First-principles data

* LuCuGa (No. 194): DFT (LDA) enthalpy of formation -0.51 eV/atom
* WPt$_{5}$ (No. 189), at 6 GPa: WC volume 14.8 Å^3/atom
* PdNiSn$_{2}$ (No. 123): DFT-PBEsol C$_{13}$ 113.1 GPa, C$_{33}$ 144.1 GPa, C$_{44}$ 4.86 GPa, Drude plasma energy ħω_p averaged over directions 6.483 eV, free-carrier plasma energy in the ab plane 6.389 eV, ħω_p,c 6.666 eV
* TaTi3Mo4 (Pmm2), on the lattice of TaW3Mo4: hybrid DFT (HSE06) N(E) within ~0.2 eV of E$_{F}$ 0.824 states/eV per atom
* AlAu (No. 164), 4 + 4 superlattice: DFT-PBEsol bulk resistivity at room temperature 8.6 micro-ohm cm; vs measured: AlAu (monoclinic B31, P21/m): resistivity = 12.4 μΩ cm
* Ta2WN3 (Amm2): DFT (r2SCAN) volume 10.6 Å^3/atom
* Ni$_{3}$Cu$_{2}$ (No. 166), at 8 GPa: EAM (force field) lowest optical phonon frequency at Γ (imaginary shown as negative) 88.07 cm⁻¹
* ordered Sn$_{0.25}$Si$_{0.75}$ (No. 187), +1% uniaxial strain along [0001], other dimensions held: mBEEF energy relative to the unstrained structure 1.422 meV/atom, σ (uniaxial, tension positive) 1.911 GPa
* CdMn$_{2}$TiO$_{6}$ (No. 146): MACE-MPA-0 (machine-learned potential) C$_{44}$ 37.38 GPa, Poisson's ratio ν$_{H}$ in the Hill approximation 0.347, longitudinal acoustic velocity (polycrystalline average) 6.488 km s⁻¹, polycrystalline transverse sound velocity 3.141 km s⁻¹, Debye temperature derived from elastic moduli 466.7 K
* Zr2TiAu (P4/mmm), +1.6% biaxial strain in the (100) plane, other dimensions held: hybrid DFT (HSE06) (remark: without LO-TO splitting) highest optical phonon frequency at Γ 227 cm⁻¹
* InGa$_{2}$AsNSb (No. 1): TASK N(E) within ~0.4 eV of E$_{F}$ 0.043 states/eV per atom
* PtNi (No. 166): r2SCAN+rVV10 volume 13.2 Å^3/atom
* YNi$_{3}$Mn$_{2}$ (No. 191): PBEsol+SOC N(E) within ~0.2 eV of E$_{F}$ 0.779 states/eV per atom, largest single-site spin moment (m$_{max}$) 3.233 μ_B, largest single-atom μ$_{orb}$ (magnitude) 0.029 μ_B
* BeZnCd$_{4}$Te$_{6}$ (No. 8): DFT-PBEsol (remark: doubtful) static k value 11.1
* CaTiIr$_{2}$Ge (No. 119): optB88-vdW enthalpy of formation -0.68 eV/atom
* Cs$_{3}$Ag$_{2}$Br (No. 123), on the lattice of Cs3Ag2I: hybrid DFT (HSE06) theoretical VBM–CBM gap 0.48 eV
* La2ZnGa (P4/mmm): DFT-PBEsol volume 25.3 Å^3/atom
* Zn3S2Te (Imm2): TPSS theoretical VBM–CBM gap 1.33 eV
* VNi$_{2}$Si$_{2}$ (No. 139): N12 N(E) within ~0.2 eV of E$_{F}$ 0.691 states/eV per atom, degree of spin polarisation around E$_{F}$ -4.49 %, largest single-site spin moment (m$_{max}$) 0.549 μ_B
* B$_{3}$N$_{2}$Sb (No. 115): hybrid DFT (HSE06) volume 9.4 Å^3/atom
* Ca$_{8}$N$_{2}$Sb$_{2}$TeSe (No. 38): r2SCAN0 theoretical direct gap E$_{g}$,dir 2.753 eV
* Fe$_{2}$CoIr$_{6}$ (No. 162): DFT-PBEsol volume 13.1 Å^3/atom
* AgAlS$_{2}$ (No. 166): hybrid DFT (HSE06) theoretical direct gap E$_{g}$,dir 3.205 eV; vs measured: AgAlS2 (I-42d): band gap = 3.13 eV (single crystal, room-temperature gap)
* Pt$_{2}$In$_{2}$Sn (No. 164): hybrid DFT (HSE06) theoretical VBM–CBM gap 0.00 eV
* chalcopyrite CuGaTe$_{2}$, -0.75% uniaxial strain along [001]: MACE-MPA-0 (machine-learned potential) volume 28.3 Å^3/atom
* hexagonal Al$_{4}$SiC$_{4}$, +1% uniaxial strain along [1-100]: hybrid DFT (HSE06) unit cell dimension a 3.293 angstrom, lattice parameter c 21.65 angstrom, theoretical density 3.027 g/cc, avg. NN distance r$_{NN}$ 1.935 angstrom, smallest first-neighbour distance of aluminum 1.907 angstrom, longest center-to-vertex distance in the Al coordination polyhedron 2.166 angstrom; vs measured: unstrained Al4SiC4 (hexagonal, P63mc): density = 3.03 g/cm³; unstrained Al4SiC4 (hexagonal, P63mc): a = 3.281, c = 21.67 Å (XRD)
* Al8CuIr3 (P422): DFT-PBEsol enthalpy of formation -0.50 eV/atom
* Y3As2Bi (P-3m1): hybrid DFT (HSE06) C$_{33}$ 124.5 GPa, C$_{44}$ 60.88 GPa, Poisson's ratio ν$_{H}$ in the Hill approximation 0.231, longitudinal acoustic velocity (polycrystalline average) 4.588 km s⁻¹, polycrystalline transverse sound velocity 2.712 km s⁻¹, Debye temperature derived from elastic moduli 299.6 K
* CsIrTe$_{2}$ (No. 194): B3LYP (remark: without LO-TO splitting) highest optical phonon frequency at Γ 169 cm⁻¹
* scheelite-type ScVO4 (I41/a), +0.75% biaxial strain in the (001) plane: DFT-PBEsol (remark: without LO-TO splitting) highest optical phonon frequency at Γ 815 cm⁻¹; vs measured: unstrained ScVO4 (I41/a): highest zone-centre phonon = 826.1 cm⁻¹ (powder, Raman)
* V$_{6}$InSb (No. 200): DFT (LDA) N(E) within ~0.2 eV of E$_{F}$ 1.595 states/eV per atom
* Mg$_{2}$CuGaS$_{4}$ (No. 121): DFT-PBEsol Debye temperature derived from elastic moduli 337.8 K